First-principles data

Formula & Space group & System & measured & Theory & Remark & Result \\
\hline
TiGeN$_2$O & Cc, No. 9 & Ga atom occupying a Ge lattice site, 1 of 6 replaced & - & DFT-HSE06 & - & computed maximum gap around the Fermi energy 2.421 eV; computed occupied-unoccupied gap 1.486 eV; cell spin magnetic moment 1 Bohr magnetons; highest spin moment of any atom 0.674 Bohr magnetons \\
TlCuHfSe$_3$ & Cmcm, No. 63 & - & - & TM & - & computed maximum gap around the Fermi energy 0.527 eV; computed occupied-unoccupied gap 0.527 eV \\
Na2HgSe2 & I4/mmm & neutral Hg-on-Se antisite, 25-atom cell & - & GW (G₀W₀@r2SCAN) & - & computed maximum gap around the Fermi energy 1.970 eV; computed occupied-unoccupied gap 1.970 eV \\
alpha-elemental boron & R-3m, No. 166 & substitutional Be (6-fold site), 2.08% Be doping & undoped B (phase not stated): band gap 1.55 eV (298 K) & DFT-HSE06 & - & computed maximum gap around the Fermi energy 0.996 eV; computed occupied-unoccupied gap 0.654 eV; cell spin magnetic moment 1 Bohr magnetons; highest spin moment of any atom 0.309 Bohr magnetons \\
YInAlN3 & P21 & neutral Al vacancy, 36-atom cell & - & DSH & - & computed maximum gap around the Fermi energy 2.176 eV; computed occupied-unoccupied gap 2.176 eV; cell spin magnetic moment 3 Bohr magnetons; highest spin moment of any atom 0.772 Bohr magnetons \\
titanium trisulphide & P2$_1$/m, No. 11 & Ga atom occupying a Ti lattice site, 1 of 8 replaced & undoped TiS3 (P21/m): band gap 0.9 eV (77 K, photocurrent spectroscopy) & HSE06+D3(BJ) & doubtful: a hybrid seldom loses a moment, so this one has probably kept a false state from its start & computed maximum gap around the Fermi energy 0.936 eV; computed occupied-unoccupied gap 0.000 eV; cell spin magnetic moment 0.000 Bohr magnetons; highest spin moment of any atom 0.000 Bohr magnetons \\
AgCd$_2$GaS$_2$Se$_2$ & Pm, No. 6 & neutral Cd-site vacancy (site 2 of 2), 32-atom supercell & - & B3PW91 & - & computed maximum gap around the Fermi energy 0.497 eV \\
BaGaTaO$_5$ & C2/c, No. 15 & P atom occupying an O lattice site (site 1 of 3), 1 of 20 replaced & - & HISS & - & computed maximum gap around the Fermi energy 2.795 eV; computed occupied-unoccupied gap 2.795 eV; cell spin magnetic moment 1 Bohr magnetons; highest spin moment of any atom 0.551 Bohr magnetons \\
In$_2$Al$_3$As$_2$Sb$_3$ & Cm, No. 8 & Se atom occupying an As lattice site (next to 1 Al and 3 In), 1 of 6 replaced & - & DFT-HSE06 & - & computed maximum gap around the Fermi energy 0.567 eV; computed occupied-unoccupied gap 0.000 eV \\
WO3 & P-421m & Co substituting for W, 1 in 8 & undoped WO3 (monoclinic): band gap 2.6 eV (approximate value) & r2SCAN+rVV10 & - & computed maximum gap around the Fermi energy 0.526 eV; computed occupied-unoccupied gap 0.140 eV \\
HfTi$_2$GeO$_8$ & Immm, No. 71 & F atom occupying an O lattice site (next to 1 Hf and 2 Ti), 1 of 32 replaced & - & r2SCAN+D3(BJ)-ATM & doubtful: the moment doesn't fit the electron count, so bands are partly filled on this k-mesh & computed maximum gap around the Fermi energy 2.228 eV; computed occupied-unoccupied gap 0.000 eV \\
silver aluminum disulfide & P3m1, No. 156 & Sb atom occupying an Al lattice site, 1 of 9 replaced & undoped AgAlS2 (I-42d): band gap 3.13 eV (single crystal, room-temperature gap) & RS-DDH & - & computed maximum gap around the Fermi energy 1.881 eV; computed occupied-unoccupied gap 1.881 eV \\